Computed values

[PBEsol] wurtzite InP (P63mc): calculated Eg^dir = 0.657 eV; vs experimental value: InP (P63mc): band gap 1.42 eV (nanostructure, 300 K, photoluminescence)
[PBE] magnesium cadmium zinc oxide Mg₂CdZnO₄ (Pm), +1.6% biaxial strain in the (001) plane, other dimensions held: calculated Eg^dir = 1.167 eV
[PW91] fluorite HfO₂: me* = 0.86 m0
[SCAN] CrSSe (P3m1), -4.5% biaxial strain in the (0001) plane: magnetic moment = 0.77 μB/atom
[LDA] InTlNSb (P3m1): electronic DOS g(EF) = 0.443 states/eV per atom
[PBE] lithium tin carbide Li₃SnC₂ (Imm2), at 8 GPa: longest center-to-vertex distance in the Li coordination polyhedron = 2.312 angstrom, volumetric strain = -20.61 %
[PBE] Ge2Bi2Te5 (Cm), +3% biaxial strain in the (010) plane: cell volume per atom = 35.5 A^3/atom
[PBEsol] SSe₄Sn₅ (Immm), on the lattice of Ge5SSe4: DOS within ~0.2 eV of EF = 0.107 states/eV per atom
[r2SCAN] CsCl-type AlRu, -1.2% biaxial strain in the (001) plane: cell volume per atom = 13.2 A^3/atom; vs experimental value: unstrained AlRu (Pm-3m): volume 13.39 Å³/atom (diffraction)
[vdW-DF2] GaIn₃SSe₃, 2D sheet, -1.2% biaxial strain in its plane (remark: doubtful): E_vac − E_CBM = 4.40 eV
[PBEsol] bismuth chromium oxide BiCrO₃ (R32), -2% uniaxial strain along [0001]: magnetic moment = 0.60 μB/atom; vs experimental value: unstrained BiCrO3 (C2/c): saturation moment per atom 0.01 μB (in a saturating field, approximate weak net moment of antiferromagnet, below 120 K)
[PET-OMAD-S (machine-learned potential)] tungsten molybdenum nitride WMo₃N₄ (P3̄m1): formation energy from the elements = -0.54 eV/atom